crystal & symmetry & case & theory & remark & volume per atom [A^3/atom] & lab value \\
\hline
InSbO3 & R3m & at 4.5 GPa & MS-B86bl & - & 15.5 & - \\
NaBaAgPbSe$_{4}$ & I-4, tetragonal & - & r2SCAN+rVV10 & - & 29.1 & - \\
SC16 GaAs & Pa-3 & - & PBEsol+D3(BJ) & - & 20.3 & GaAs (F-43m): volume 22.59 Å³/atom (diffraction) \\
CaNi4S4O4 & C2/m & - & r2SCAN & - & 13.5 & - \\
RuPtGaAl & F-43m, cubic & - & revTPSS & - & 13.7 & - \\
YAgSe$_{2}$ & Pmm2, orthorhombic & - & MS0 & - & 23.9 & - \\
ordered Mg$_{0.5}$Cd$_{0.5}$O & R3m, rhombohedral & - & PBEsol+D3(BJ) & - & 13.7 & - \\
ZrSSe & P3m1, trigonal & - & HSE06+D3 & - & 24.6 & - \\
Ag$_{2}$CuBiO$_{4}$ & P1, triclinic & - & r2SCAN & - & 15.0 & - \\
CuPt-ordered Ga$_{0.5}$Al$_{0.5}$As & - & at 1 GPa & MS2 & - & 22.7 & - \\
Nb$_{3}$Mo & Immm, orthorhombic & - & OFR2 & - & 17.0 & - \\
SrO & P6$_{3}$mc, hexagonal & - & r2SCAN+D3(BJ)-ATM & - & 21.5 & SrO (Fm-3m): volume 17.18 Å³/atom (diffraction) \\
TiVTa$_{2}$C$_{4}$ & P2/m, monoclinic & - & r2SCAN & - & 10.4 & - \\
V$_{2}$Se & P4/nmm, tetragonal & - & r2SCAN+rVV10 & - & 15.7 & - \\
Ba2LuAsO6 & Fm-3m & - & LDA & - & 13.0 & - \\
HgCd$_{2}$SSe$_{2}$ & P3m1, trigonal & - & PBEsol+D3 & - & 27.0 & - \\
CaSnF$_{6}$ & Fm-3m, cubic & - & MS1 & - & 19.1 & - \\
ZrMo$_{2}$N$_{3}$ & R32, rhombohedral & - & MACE-MPA-0 (machine-learned potential) & doubtful: it relaxed to a cell whose proportions differ from the given one's by over 8% & 10.9 & - \\
SrPtO3 & Cmcm & - & PBEsol & - & 12.3 & - \\
SnSi$_{2}$Ge$_{3}$ & I-4m2, tetragonal & ε_[001] = +1%, uniaxial & r2SCAN-L & - & 23.9 & - \\
MgPd2Ga & P4/mmm & - & PET-OMat-S (machine-learned potential) & - & 15.4 & - \\
RuB & P-6m2 & - & revTPSS & - & 10.0 & - \\
ReMn$_{2}$Ga & Fm-3m, cubic & - & r2SCAN+rVV10 & doubtful: the cells may be in different spin or electronic states, so their differences needn't come from the stated change & 12.1 & - \\
La$_{2}$Ti$_{2}$GeO$_{9}$ & C2/m, monoclinic & - & PBEsol & - & 12.6 & - \\
Ti$_{2}$Sn & P6$_{3}$/mmc, hexagonal & - & r2SCAN+SOC & - & 18.1 & volume 17.81 Å³/atom (diffraction) \\
Ag4Cd2Si2Se7S & Pm & - & PBEsol & - & 24.4 & - \\
Mn$_{2}$Co$_{3}$In & Cmmm, orthorhombic & - & r2SCAN & - & 13.1 & - \\
ordered Mg$_{0.75}$Zn$_{0.25}$O & Cmmm, orthorhombic & at 8 GPa & rigid-ion Morse (force field) & - & 9.0 & - \\
ZnYScAl & F-43m, cubic & - & rSCAN & - & 21.0 & - \\
AlB3Sb4 & Cm & - & PBEsol & - & 20.4 & - \\
Sr$_{5}$Ca$_{3}$N$_{4}$Se & Cm, monoclinic & - & PET-OMat-S (machine-learned potential) & - & 25.8 & - \\
Sc$_{2}$Zr$_{2}$CoNiZn$_{2}$ & I4mm, tetragonal & at 8 GPa & HSE06 & - & 16.1 & - \\